Simulation summary

Formula; Symmetry; Case; Functional; Remark; WF [eV]; experiment
fcc copper (111); -; slab thickness = 4.2 Å; DFT (PBE); -; 4.70; work function = 4.94 eV (fcc, (111) face, photoemission spectral width with He I)
VCr2O6; P42/mnm; (001) surface, 4.3 Å film; RPBE; -; 4.34; -
Mg3Li2Au (10-10); P-3m1; slab thickness = 16.1 Å; DFT (PBEsol); -; 3.20; -
ThPd (001); Pnma; slab thickness = 11.6 Å; DFT (PBEsol); -; 3.14; -
VC; -; (001) film, about 8 Å thick, with Zr for the outermost V; DFT (PBEsol); -; 4.37; -
MnFe2Si (110); Fm-3m; slab thickness = 7.7 Å; DFT-LDA; -; 5.13; -
sodium iron arsenide (100); P4/nmm; slab thickness = 9.8 Å; r2SCAN+rVV10; doubtful; 3.37; NaFeAs (P4/nmm): work function = 2.45 eV (on the (001) face, by laser photoemission, on a cleaved crystal)
tantalum(IV) selenide; -; As substitutional on Se in a sheet, on 1 of 24 sublattice sites; r2SCAN meta-GGA; -; 5.52; -